Crystal; Space group; Case; Theory; Remark; Result; observed
CuPt-ordered InGaSb₂; R3m; (112̄0) facet, d_slab = 9.1 Å; PBE+D3(BJ); doubtful: it includes the strain energy of another functional's geometry; surface energy σ 0.55 J m-2; -
scheelite-type strontium molybdate; I4₁/a; -; DFT (PBE); -; "a-axis lattice constant 5.463 Å; unit cell dimension c 12.19 Å"; a = 5.371, c = 11.964 Å (tetragonal)
Ge2Sb2Te5; Cm; (010) surface, 12.2 Å film; DFT (PBEsol); doubtful: it includes the strain energy of another functional's geometry; surface energy σ 0.27 J m-2; -
tantalum disulfide (TaS₂); R3̄m; neutral Oᵢ, 24-site supercell; vdW-DF-C09; -; D(E) averaged from about 0.4 eV below to about 0.4 eV above EF 0.417 states/eV per atom; -
BiSbS₃; Cm; 2D sheet, 1-layer; DFT (LDA); -; directionally averaged hole effective mass (harmonic mean) 1.359 mₑ; -
tungsten disilicide (WSi₂); -; (110) thin film, ~11 Å thick, outermost W replaced by Ta; SCAN; -; vacuum work function 3.79 eV; -
Mn3Ge; Pm-3m; (111) surface, 4.1 Å film; DFT (PBEsol); -; "mean nearest-neighbour (NN) spacing 2.352 Å; z_max − z_min of the slab's atomic positions 2.555 Å; minimum interatomic distance 2.280 Å"; -
Ta₂TiC₃; P3̄m1; (101̄0) facet, d_slab = 10.9 Å; DFT (PBE); -; "mean nearest-neighbour (NN) spacing 2.090 Å; z_max − z_min of the slab's atomic positions 9.595 Å; minimum interatomic distance 2.013 Å"; -
aluminum (Al); -; (111) thin film, ~12 Å thick, outermost Al replaced by Sb; PBE+D3; -; vacuum work function 4.08 eV; -
Al2BAs3; P3m1; Ge substituting for B (site 2 of 2), 1 in 6; DFT (r2SCAN); -; calculated energy separation between the highest filled and lowest empty states 0.000 eV; -
2H-tin disulfide; -; 2D sheet, 1-layer; PBE+D3(BJ); -; energy of cleavage 0.32 J m-2; -
AgInSn; P3m1; (11-20) surface, 3.5 Å film; DFT (r2SCAN); -; D(E) averaged from about 0.2 eV below to about 0.2 eV above EF 0.737 states/eV per atom; -
titanium disulfide (TiS₂); P6₃/mmc; -; PBE+D3(BJ); -; mean atomic volume 18.3 Å³/atom; TiS2 (C2/m): volume 39.12 Å³/atom (diffraction)
quartz-type germanium dioxide; -; (0001) facet, d_slab = 9.6 Å; HSE06@PBE; -; calculated lowest direct band-gap energy E_dir 5.149 eV; bulk GeO2 (hexagonal, quartz type, P3121): band gap 6.6 eV
CsNiCl3; P63/mmc; -; DFT (r2SCAN); -; "a-axis lattice constant 7.228 Å; unit cell dimension c 5.941 Å; density ρ 3.681 g cm⁻³; mean nearest-neighbour (NN) spacing 2.652 Å; average distance from Cs to its 12 nearest neighbors 3.680 Å"; a = 7.18, c = 5.93 Å (hexagonal)
AlB2-type niobium diboride; P6/mmm; neutral Nᵢ, 24-atom host supercell, Nb-rich regime; DFT (PBEsol); -; formation energy E_f 4.37 eV; -
orthorhombic Ag2SO4; Fddd; (010) surface, 11.3 Å film; HSE06@PBE; -; EA 4.53 eV; -
m-lithium zirconate; -; (010) facet, d_slab = 4.5 Å; rigid-ion Morse (force field); -; surface energy σ 3.11 J m-2; -
Fe₂CoMn; P4/mmm; -; DFT (PBEsol); -; "D(E) averaged from about 0.2 eV below to about 0.2 eV above EF 1.094 states/eV per atom; spin polarization near the Fermi level 9.87 %; largest local magnetic moment (spin contribution) 2.303 μ_B"; -
GePtS₂Se₂; -; Cl_{Se} in a sheet, site fraction 1/12; DFT (PBEsol); doubtful; vacuum work function 4.87 eV; -
RhCo; P6₃/mmc; (101̄0) facet, d_slab = 6.8 Å; DFT (PBEsol); -; magnetic moment per atom 1.18 Bohr magnetons per atom; -
Cs4Pb4Br11Cl; Pm; -; DFT (LDA); -; mean atomic volume 33.9 Å³/atom; -
HfTiO4; I-4m2; Ta substituting for Ti, 1 in 5; DFT (PBE); doubtful; "net spin magnetization integrated over the cell 0.123 μ_B; largest local magnetic moment (spin contribution) 0.029 μ_B"; -
RbAuC₂N₂; R3̄; -; PET-OMat-S (machine-learned potential); -; mean atomic volume 27.6 Å³/atom; RbAuC2N2 (C2/c): volume 22.07 Å³/atom (diffraction)